Compound; Symmetry; Method; Remark; Result; observed
hexagonal FeNaN; #186; r2SCAN; -; "max. atomic moment 2.85 μ_B; net magnetization 0.00 T; ferromagnetic stabilization energy relative to the lowest competing magnetic order -396 meV per magnetic atom"; -
hexagonal TiHSe; #187; r2SCAN+rVV10; -; "max. atomic moment 0.63 μ_B; net magnetization 0.28 T; abs((N_↑ − N_↓)/(N_↑ + N_↓)) at EF 55 %; ferromagnetic stabilization energy relative to the lowest competing magnetic order 14.6 meV per magnetic atom"; -
6H-FeBaO₃; -; r2SCAN; -; "max. atomic moment 3.65 μ_B; net magnetization 0.62 T; abs((N_↑ − N_↓)/(N_↑ + N_↓)) at EF 100 %; ferromagnetic stabilization energy relative to the lowest competing magnetic order 7 meV per magnetic atom"; FeBaO3 (cubic perovskite, Pm-3m): saturation moment per atom 0.7 μB (powder, in a saturating field, magnetisation)
triclinic Mn₃Se₄O₁₂; #2; r2SCAN+U+rVV10; the magnetic order is undecided; "max. atomic moment 4.17 μ_B; net magnetization 0.57 T; ferromagnetic stabilization energy relative to the lowest competing magnetic order 0.0 meV per magnetic atom"; -
Ca8Mg8SiO4(AsO4)7F8; C2; r2SCANh; the magnetic order is undecided; "max. atomic moment 0.39 μ_B; net magnetization 0.02 T"; -
Li3Cu4CoO8; C2/m; r2SCAN; the magnetic order is undecided; "max. atomic moment 0.68 μ_B; net magnetization 0.13 T; abs((N_↑ − N_↓)/(N_↑ + N_↓)) at EF 63 %; ferromagnetic stabilization energy relative to the lowest competing magnetic order 0.0 meV per magnetic atom"; -
orthorhombic FeNdO₃; -; r2SCAN; 4f moments left out; "max. atomic moment 3.80 μ_B; net magnetization 0.00 T; ferromagnetic stabilization energy relative to the lowest competing magnetic order -300 meV per magnetic atom"; ordered moment 4.57 μB (for Fe, 43 K, neutron powder diffraction), saturation magnetisation 0.0062 T (orthorhombically distorted perovskite)
rhombohedral VSi; #166; r2SCAN; -; "max. atomic moment 0.78 μ_B; net magnetization 0.00 T; abs((N_↑ − N_↓)/(N_↑ + N_↓)) at EF 0.00 %; ferromagnetic stabilization energy relative to the lowest competing magnetic order -48 meV per magnetic atom"; -
orthorhombic CrInO₃; #62; r2SCAN+rVV10; -; "max. atomic moment 2.37 μ_B; net magnetization 0.00 T; ferromagnetic stabilization energy relative to the lowest competing magnetic order -25 meV per magnetic atom"; ordered moment 2.5 μB (for Cr, at 1.5 K, by neutron diffraction, on a polycrystal)
CoNiAs2; P-3m1; r2SCAN; the magnetic order is undecided; "max. atomic moment 0.39 μ_B; net magnetization 0.00 T; abs((N_↑ − N_↓)/(N_↑ + N_↓)) at EF 0.00 %; ferromagnetic stabilization energy relative to the lowest competing magnetic order -3 meV per magnetic atom"; -
orthorhombic VTa₁₆Mg₇O₄₈; #69; HSE06; the magnetic order is undecided; "max. atomic moment 2.16 μ_B; net magnetization 0.04 T"; -
orthorhombic Ga₄Y₃; #71; r2SCAN; the magnetic order is undecided; "max. atomic moment 0.13 μ_B; net magnetization 0.05 T; abs((N_↑ − N_↓)/(N_↑ + N_↓)) at EF 28 %"; -